DFT results

Compound, Space group, System, Functional, Remark, Result, measured
RePd5Ge, P4/mmm, same cell size and shape as RePd5Si, DFT-r2SCAN, -, net spin moment 0.45 μB/atom, -
ordered BeSn0.5Ge0.5As2, I-4, -, DFT-PBEsol, -, orientationally averaged effective hole mass (harmonic average) 0.159 m_e, -
Fe3Al2, Fdd2, -1.6% (010) biaxial strain, DFT-PBEsol, -, net spin moment 1.16 μB/atom, -
Hg2Pb3SSe4, R3m, -, DFT-r2SCAN, -, ΔE_f -0.35 eV per atom, -
Ba6MgAg, I4/mmm, -, MS-B86bl, -, N(E) within ~0.2 eV of E_F 1.234 states/eV per atom, -
Ag, Im-3m, "+3.6% strain along [001], no Poisson relaxation", HSE12s, -, computed energy gap 0.00 eV, "unstrained Ag (Fm-3m): band gap = 0 eV (a metal, no gap)"
GeI3, R-3, +3% (10-10) biaxial strain, rev-vdW-DF2, -, cell volume per atom 44.5 A^3/atom, -
MgGeN2, R-3m, -, DFT-HSE06, -, computed energy gap 3.86 eV, "MgGeN2 (Pna21): band gap = 4.28 eV (film, optical transmittance)"
BaTiP2, R-3m, same cell size and shape as BaHfP2, DFT-PBEsol, -, N(E) within ~0.2 eV of E_F 0.291 states/eV per atom; mean carrier speed at the Fermi energy 4.665 10⁵ m/s; G_H 34.81 GPa; Young's modulus (Voigt–Reuss–Hill average) 86.27 GPa; second-order elastic constant C11 93.13 GPa; second-order elastic constant C12 25.47 GPa, -
LuRu2GaC, Cmcm, -, DFT-HSE06, -, ΔE_f -0.48 eV per atom, -
HfTi2Cr2N5, R3m, R3m order with 30% unlike pairs, DFT-HSE06, not the ground state, net spin moment 0.44 μB/atom, -
YGeTaO6, P-31m, -, SevenNet-l3i5 (machine-learned potential), -, G_H 61.71 GPa; Young's modulus (Voigt–Reuss–Hill average) 160.8 GPa; maximum zone-centre phonon frequency ω_max of the modelled cell 728.9 1/cm; total-energy difference E − E(ordered P-31c) 4.684 meV atom⁻¹; ν (Hill average) 0.303; polycrystalline longitudinal elastic wave velocity v_l 5.844 km s⁻¹, -
B2 IrAl, Pm-3m, +1% uniaxial strain along [110], DFT-HSE06, -, computed energy gap 0.00 eV, -
hexagonal NbSi2, -, -, r²SCAN+rVV10, -, N(E) within ~0.2 eV of E_F 0.351 states/eV per atom, -
FeTi2Ga2, P4/mbm, +1.5% biaxial strain in the (001) plane, DFT-PBEsol, -, cell parameter a 6.449 angstrom; c 3.555 angstrom; ρ 6.539 g/cc; mean nearest-neighbour (NN) spacing 2.498 angstrom; minimum first-shell distance around Ga 2.481 angstrom; d_max from Ga to its first coordination shell 2.662 angstrom, -
In6AlSb7, R3m, "ε_[0001] = -2%, uniaxial", PBEsol+D3, -, cell volume per atom 33.4 A^3/atom, -
C16H14IN3S2, P1, -, r²SCAN+D3(BJ), -, ρ 1.813 g/cc; mean nearest-neighbour (NN) spacing 1.219 angstrom; cell parameter a 4.012 angstrom; b-axis length 7.761 angstrom; c 13.10 angstrom; average S-site bond length (2 nearest neighbors) 1.773 angstrom, -
Hf4BP3, Pm-3m, -, DFT-r2SCAN, -, bulk elastic modulus 162 GPa, -
C12H12N2Te2, P-1, -, r²SCAN+D3(BJ), -, cell parameter a 6.691 angstrom; b-axis length 7.504 angstrom; c 7.664 angstrom; ρ 2.316 g/cc; mean nearest-neighbour (NN) spacing 1.218 angstrom; minimum first-shell distance around N 1.334 angstrom, -
LiZrCoPb, P4222, -, DFT-HSE06, -, computed energy gap 0.00 eV, -
LaRu2FeO6, R3, -1.2% (0001) biaxial strain, DFT-r2SCAN, -, ε_⊥ (normal to the (0001) plane) 1.956 %, -
Al4NP2Sb, Amm2, strained +1.5% in shear between [010] and [001], DFT-PBEsol, -, N(E) within ~0.2 eV of E_F 0.182 states/eV per atom; E_strained − E_unstrained 0.720 meV atom⁻¹; stress in shear 0.806 GPa, -
Ni2Cu2Zn, R-3m, -, PET-OMat-S (machine-learned potential), -, second-order elastic constant C44 47.20 GPa; ν (Hill average) 0.329; polycrystalline longitudinal elastic wave velocity v_l 5.105 km s⁻¹; transverse sound velocity v_t of the polycrystalline aggregate 2.579 km s⁻¹; Debye temperature (elastic) 378.7 K, -
PtPdHgIn, Pmmm, at a pressure of 16 GPa, rSCAN, -, N(E) within ~0.2 eV of E_F 0.389 states/eV per atom; mean carrier speed at the Fermi energy 7.382 10⁵ m/s, -
Ba5P2OSe, P4/mmm, -, DFT-PBEsol, -, cell volume per atom 32.5 A^3/atom, -
Cd2AlO4, I4/mmm, -, SevenNet-l3i5 (machine-learned potential), without LO-TO splitting, highest phonon wavenumber at q = 0 (without LO–TO splitting) 707 1/cm, -
YIrH6, R-3m, -, DFT (LDA), -, computed E_g (direct) 2.372 eV, -
Co5AlCu, I4mm, -, DFT-r2SCAN, -, N(E) within ~0.2 eV of E_F 0.603 states/eV per atom; DOS spin polarization near E_F -54.89 %; maximum spin magnetic moment on a single atom 1.907 μB, -
Sn2PtTe6, P-3m1, "(10-10)-plane biaxial strain: -3.6%, cell clamped out of plane", rev-vdW-DF2, doubtful, E_strained − E_unstrained 31.54 meV atom⁻¹, -
HfSi, P6_3/mmc, -, MACE-MPA-0 (machine-learned potential), -, total-energy difference E − E_Pnma 718.5 meV atom⁻¹, -
RuPd3Ir2Si3, Amm2, on the lattice of RuPd3Ni2Si3, DFT-PBEsol, -, bulk elastic modulus 340 GPa, -
NiCo6In, P4/mmm, on the lattice of NiCo6Al, DFT-r2SCAN, -, computed energy gap 0.00 eV, -